First-principles data

crystal  space group  system  theory  remark  result  experimental value
Mg2AsI  R3m  +1.5% biaxial strain in the (0001) plane  HSE06@PBE  -  computed smallest direct gap 1.476 eV  -
CaH4ZnO4  -  2D slab, biaxial in-plane strain ε = -1%  DFT-PBE  -  computed smallest direct gap 2.880 eV  -
wurtzite copper(I) chloride  -  -  GFN1-xTB (tight binding)  -  computed smallest direct gap 1.786 eV  CuCl (F-43m): band gap = 3.4 eV (direct)
TiCr3O6 (titanium chromium oxide)  R3  -  PBE+rVV10L  -  magnetic moment 0.20 μB per atom  -
Sn2Si3C5  P3m1  -  PET-OMat-S (machine-learned potential)  -  volume 12.8 Å³ per atom  -
HgZnTe2 (mercury zinc telluride)  R3m  -  PBE+D4  without LO-TO splitting  highest zone-center phonon 184 cm⁻¹  -
BN  P-6m2  -  r2SCAN+rVV10  -  volume 8.7 Å³ per atom  BN (F-43m): volume = 5.91 Å³/atom (diffraction)
WMoO6 (tungsten molybdenum oxide)  -  2D slab, uniaxial strain of +2.4% parallel to the shortest primitive vector, no Poisson relaxation  PW91  doubtful  electron affinity 7.01 eV  -
LiAgF4 (lithium silver fluoride)  P21/c  +4.5% uniaxial deformation along [100]  PBE+D3(BJ)  doubtful  electron effective mass 3.42 electron masses  -
CuPt-ordered AlInP2  -  under biaxial strain of -1.5% in the (0001) plane  DFT-PBE  -  energy relative to the unstrained cell 5.131 meV/atom; mean in-plane stress, positive in tension -2.370 GPa  -
Hf3GeO8  Pmmm  -  DFT-r2SCAN  -  density 8.694 g/cm³; mean distance to the nearest neighbour 2.007 Å; lattice constant a 3.134 Å; lattice constant b 6.660 Å; lattice constant c 6.737 Å; mean distance from the Hf site to its 6 nearest neighbours 2.063 Å  -
hcp ruthenium  P63/mmc  at 2 GPa  vdW-DF-cx  -  volume 13.3 Å³ per atom  Ru (P63/mmc) at ambient pressure: volume = 13.55 Å³/atom (diffraction)